Computed values

revPBE run on Ge2InGaTe5 (P3m1) finished: N(E) within ~0.2 eV of E_F = 0.335 states/eV per atom
DFT-PBEsol run on Hf2CN (R-3m), -2% biaxial strain in the (0001) plane finished: volume per atom = 11 Å³ per atom
DFT (LDA) run on SnCdSSe, isolated sheet finished: calculated E_gap = 0.6 eV
DFT-PBEsol run on MnFe4Pt5 (P2/m) (remark: not the ground state) finished: total magnetic moment per atom = 1.7 μB per atom
DFT-PBE run on ordered Hf0.75Zr0.25O2 (I-42m) (remark: doubtful) finished: hole effective mass m_h* harmonically averaged over directions = 1.609 m0
SevenNet-l3i5 (machine-learned potential) run on NaSbSeTe, isolated sheet, +2.4% uniaxial strain along a shortest lattice vector, other dimensions held finished: E_strain = 2.563 meV per atom, in-plane uniaxial stress (+ tensile, − compressive) = 1.411 N/m
HSE06@PBE run on ordered In0.25Ga0.5Al0.25P (Amm2), -3% biaxial strain in the (100) plane, other dimensions held finished: calculated E_gap = 1.9 eV
DFT-r2SCAN run on InAlO3 (Cm), -1.5% uniaxial strain along [001] finished: m_e* = 0.29 m0
PBE+D3(BJ) run on Sb2Se2Te (R-3m) finished: formation energy per atom = -0.2 eV per atom
PW91 run on GaAl2Sb3 (P3m1) finished: calculated E_gap = 0.3 eV
DFT-PBEsol run on rocksalt ZrN finished: θ_D from elastic constants = 681.0 K, single-crystal elastic constant C11 = 477.6 GPa, single-crystal elastic constant C12 = 213.5 GPa, single-crystal elastic constant C13 = 113.2 GPa, single-crystal elastic constant C33 = 590.9 GPa, single-crystal elastic constant C44 = 122.5 GPa; vs lab value: Debye temperature 515 K (B1, calorimetric, computed per mole of metal atoms only, low-temperature specific heat), C11 471 GPa (295 K, neutron scattering), C12 88 GPa (295 K, neutron scattering), C44 138 GPa (295 K, neutron scattering)
GFN1-xTB (tight binding) run on 4H-SiC (P6_3mc) finished: polycrystalline P-wave velocity = 11.41 km/s, isotropic aggregate V_S = 6.768 km/s, θ_D from elastic constants = 994.6 K; vs lab value: longitudinal speed of sound 13.5 km/s (4H), Debye temperature 1300 K (4H, 300 K); SiC (phase not stated): transverse speed of sound 7485 m/s (ceramic)
DFT-PBEsol run on Ag4Cu3In3 (Amm2), at 20 GPa finished: N(E) within ~0.2 eV of E_F = 0.247 states/eV per atom
PBE+D3(BJ) run on MoSSe (P-6m2), +2% biaxial strain in the (0001) plane finished: lattice constant a = 3.275 Å, c = 12.31 Å, theoretical density = 6.013 g/cm^3, nearest-neighbor distance averaged over all atoms = 2.478 Å, minimum first-shell coordination distance d_min of Se = 2.527 Å, first-shell Se bond distance (max.) = 2.527 Å
rVV10 run on A15 Cr3Pt (Pm-3n), started as Pm-3n finished: volume per atom = 13 Å³ per atom; vs lab value: volume 13.03 Å³/atom (diffraction)
PET-OMAD-S (machine-learned potential) run on CuAlTe2 (R-3m) finished: volume per atom = 22 Å³ per atom
DFT-PBEsol run on Cs6OCl4 (R-3c), -1% uniaxial strain along [0001] (remark: doubtful) finished: hole effective mass m_h* harmonically averaged over directions = 4.835 m0
DFT-r2SCAN run on MgZnHf2O6 (R3) finished: lattice constant a = 5.304 Å, c = 14.06 Å, theoretical density = 7.892 g/cm^3, nearest-neighbor distance averaged over all atoms = 2.028 Å, minimum first-shell coordination distance d_min of Zn = 2.055 Å, first-shell Zn bond distance (max.) = 2.292 Å
MACE-MPA-0 (machine-learned potential) run on Fe4Pt5Ni7 (P-4m2) finished: formation energy per atom = -0.2 eV per atom
PBE+D3(BJ) run on InB7N4P4 (Pmm2) finished: calculated E_gap = 0.0 eV
PET-OMat-S (machine-learned potential) run on ZrWTe8 (P422) finished: single-crystal elastic constant C44 = 9.86 GPa
rVV10 run on SbNiS3 (C2/m) (remark: without LO-TO splitting) finished: top zone-centre optical mode = 273 cm^-1
rVV10 run on CuH4NiO4 (P-1) (remark: without LO-TO splitting) finished: top zone-centre optical mode = 3562 cm^-1
PBE+D3(BJ) run on TaW3S4Se4 (P3m1), -1% uniaxial strain along [1-100] finished: N(E) within ~0.4 eV of E_F = 0.196 states/eV per atom, E_strain = 1.224 meV per atom, uniaxial normal stress (compression negative) = -2.072 GPa